Simulation summary

At the PBEsol level, rhombohedral barium titanate (biaxial ε_∥ = +0.5%, (0001) plane) shows a volume of 12.9 Å³ per atom. In experiments on unstrained BaTiO3 (R3m), the volume is 12.83 Å³/atom (diffraction).
According to GFN1-xTB (tight binding), cubic boron phosphide ([111] axis strained uniaxially by -1%) has a volume of 11.9 Å³ per atom. Experimentally, unstrained BP (F-43m) has a volume of 11.68 Å³/atom (diffraction).
At the PBEsol level, fcc copper shows a density of states within about 0.2 eV of the Fermi level of 0.299 states/eV per atom, a mean Fermi velocity of 10.87 10⁵ m/s, a Drude plasma energy (mean over directions) of 9.079 eV and a resistivity times mean free path, ρλ (mean over directions) of 6.521 10⁻¹⁶ Ω m². Experiment gives Cu (Fm-3m) a plasma energy of 8.7 eV (Drude fit with constant interband permittivity).
According to LDA, InB2N3 in P3m1 (remark: without LO-TO splitting) has a highest zone-center phonon of 1231 cm⁻¹.
At the PBEsol level, cubic SrRh₂ in Fd3̄m shows a lowest optical phonon at the zone centre (negative if imaginary) of 83.32 cm⁻¹.
At the r2SCAN level, NaCl-type scandium monosulfide ([001] axis strained uniaxially by +1.6%) shows a resistivity times mean free path, ρλ (in the basal plane) of 8.517 10⁻¹⁶ Ω m², a resistivity times mean free path, ρλ (along c) of 8.935 10⁻¹⁶ Ω m², an energy relative to the unstrained cell of 3.150 meV/atom and a uniaxial stress, positive in tension of 3.494 GPa.
At the r2SCAN level, tetragonal Sc₂GaN₃ in I4/mmm shows a volume of 10.9 Å³ per atom.
According to PBEsol, PtCoO₂ delafossite ((0001) in-plane biaxial strain of +4.5%, no out-of-plane cell relaxation) (remark: doubtful) has a resistivity from phonons at 300 K (in the basal plane) of 3.889 μΩ cm, a resistivity from phonons at 300 K (along c) of 6440 μΩ cm, an electron-phonon coupling constant λ of 0.084 and an electrons' mean free path at 300 K of 37.00 nm. Experiment gives unstrained PtCoO2 (R-3m) a resistivity of 1.82 μΩ cm (in the basal plane, 295 K, ion-beam-patterned bars). Experiment gives unstrained PtCoO2 (delafossite, R-3m) a resistivity of 2.1 μΩ cm (single crystal, in the basal plane, 295 K, four-probe a.c. transport).
At the PET-OMAD-S (machine-learned potential) level, rock-salt strontium selenide shows a bulk modulus of 40 GPa. Experiment gives it a bulk modulus of 46.7 GPa (298 K, isothermal).
According to PBEsol, γ-titanium aluminide (-2.4% strain along [110], no Poisson relaxation) has a phonon-limited resistivity at 300 K of 18.9 μΩ cm. In experiments on unstrained TiAl (phase not stated), the resistivity is 48.5 μΩ cm (fused sample).
According to PBEsol, GaAlN2 in R-3m has a bulk modulus of 248 GPa.
According to SCAN, zinc-blende CdTe in F-43m has a calculated band gap of 0.98 eV. Experimentally, it has a band gap of 1.44 eV (298 K).
According to HSE06@PBE, antifluorite lithium sulfide ((110) in-plane biaxial strain of +3%, no out-of-plane cell relaxation) has a calculated smallest direct gap of 5.006 eV.
At the r2SCAN level, hexagonal TiNb₂N₃ in P6̄m2 shows a density of states within about 0.2 eV of the Fermi level of 0.378 states/eV per atom, a shear modulus (Hill average) of 197.8 GPa, a Young's modulus (Hill average) of 489.2 GPa, an elastic constant C11 of 577.3 GPa, an elastic constant C12 of 185.2 GPa and an elastic constant C13 of 118.3 GPa.
At the optB88-vdW level, cubic BAs in F-43m (+1.6% biaxial strain in the (111) plane) shows an electron effective mass of 0.31 electron masses.
According to LDA (VWN), trigonal HgBe₂S₃ in P3m1 has a calculated smallest direct gap of 1.025 eV.
According to PBE, cubic lanthanum hexaboride in Pm3̄m ((001) in-plane biaxial strain of -2.4%, no out-of-plane cell relaxation) has a density of states within about 0.2 eV of the Fermi level of 0.125 states/eV per atom, an energy relative to the unstrained cell of 19.65 meV/atom and a mean in-plane stress, positive in tension of -13.34 GPa.
According to MACE-MPA-0 (machine-learned potential), tetragonal CuRhAl₂ in P4/mmm has an elastic constant C44 of 100.6 GPa, a Poisson's ratio (Hill average) of 0.339, a longitudinal speed of sound in a polycrystal of 6.081 km/s, a transverse speed of sound in a polycrystal of 3.002 km/s and an elastic Debye temperature of 423.1 K.
According to PET-OMAD-S (machine-learned potential), tetragonal zinc tin phosphide in I4̄2d (fixed ZnSnAs₂ cell) has a shear modulus (Hill average) of 33.12 GPa, a Young's modulus (Hill average) of 77.79 GPa, an elastic constant C11 of 70.68 GPa, an elastic constant C12 of 23.65 GPa, an elastic constant C13 of 24.10 GPa and an elastic constant C33 of 73.44 GPa.
At the PBE level, Li in Fm-3m shows a density of states within about 0.4 eV of the Fermi level of 0.515 states/eV per atom and a highest zone-centre vibration of the computed cell of 342.9 cm⁻¹.
According to PBEsol, hexagonal niobium dicarbide in P6/mmm has a resistivity times mean free path, ρλ (in the basal plane) of 4.368 10⁻¹⁶ Ω m² and a resistivity times mean free path, ρλ (along c) of 4.020 10⁻¹⁶ Ω m².
According to PET-OMAD-S (machine-learned potential), tetragonal ordered Ge₀.₁₂₅Si₀.₈₇₅ in P4̄m2 has a shear modulus (Hill average) of 49.32 GPa, a Young's modulus (Hill average) of 124.0 GPa, an elastic constant C11 of 158.3 GPa, an elastic constant C12 of 36.07 GPa, an elastic constant C13 of 61.13 GPa and an elastic constant C33 of 132.3 GPa.
At the r2SCAN level, tetragonal ordered Al₀.₅In₀.₅ in P4/mmm shows a density of 5.531 g/cm³, a mean distance to the nearest neighbour of 3.035 Å, a mean distance from In to its 12 nearest neighbours of 3.114 Å and a mean distance from Al to its 12 nearest neighbours of 3.114 Å.
At the MACE-MPA-0 (machine-learned potential) level, hexagonal lanthanum oxysulfide ((0001) in-plane biaxial strain of +2.4%, no out-of-plane cell relaxation) shows an energy relative to the unstrained cell of 14.29 meV/atom and a mean in-plane stress, positive in tension of 4.506 GPa.
According to PBE0@PBE, tetragonal ordered AlP₀.₅Sb₀.₅ in P4̄m2 (4 GPa) has a calculated band gap of 1.70 eV.
According to PBEsol+D3, Na3As-type lithium phosphide (biaxial ε_∥ = -2%, (0001) plane) has a lowest optical phonon at the zone centre (negative if imaginary) of 132.0 cm⁻¹.
According to MACE-MPA-0 (machine-learned potential), NbWCN in P3m1 has a volume of 10.6 Å³ per atom.
According to PBE+D3(BJ), zinc-blende cadmium selenide in F4̄3m (biaxial ε_∥ = +1.6%, (001) plane) has a calculated smallest direct gap of 0.447 eV. Measurements on unstrained CdSe (sphalerite, F-43m) find a band gap of 1.7 eV (300 K, direct).
According to PBE, L12 scandium trialuminide in Pm3̄m (biaxial ε_∥ = +0.8%, (111) plane) has a volume of 17.5 Å³ per atom.
According to HSE06@PBE, rhombohedral InBPSb in R3m (biaxial ε_∥ = +3%, (0001) plane) has a calculated smallest direct gap of 0.980 eV.
At the PBEsol level, silver subfluoride (Ag₂F) in P3̄m1 (remark: without LO-TO splitting) shows a highest zone-center phonon of 261 cm⁻¹.
According to PBEsol, trigonal YScInN₃ in P3m1 has a static dielectric constant of 45.9.